compound, space group, case, method, calculated band gap [eV], lab value
hexagonal cadmium telluride, -, "(10-10) face, 12.1 Å thick layer", PBE0@PBE, 2.52, "CdTe (P63mc): band gap = 1.47 eV (film, UV-Vis absorption)"
ordered Ba0.5Sr0.5HfO3, Fm-3m, -, PBE, 3.67, -